formula	symmetry	system	theory	atomic volume [Å^3/atom]	experiment
magnesium boron nitride (Mg₃BN₃)	P4/mmm, tetragonal	[001] axis strained uniaxially by +0.5%	DFT (PBEsol)	10.7	unstrained Mg3BN3 (P63/mmc): volume = 12.46 Å³/atom (diffraction)
ZrMoSn2S8	C2/m	+2.4% uniaxial strain along [100]	DFT (PBEsol)	22.6	-